First-principles data

Calculations on Ag2CuSbS4 (space group Pmn21) with HSE06 yield a volume per atom of 22.8 Å³ per atom.
Calculations on monoclinic La$_{3}$BCCl$_{3}$ (space group P2$_{1}$/m) with r²SCAN yield a volume per atom of 22.0 Å³ per atom. As measured, it has a volume of 22.15 Å³/atom (diffraction).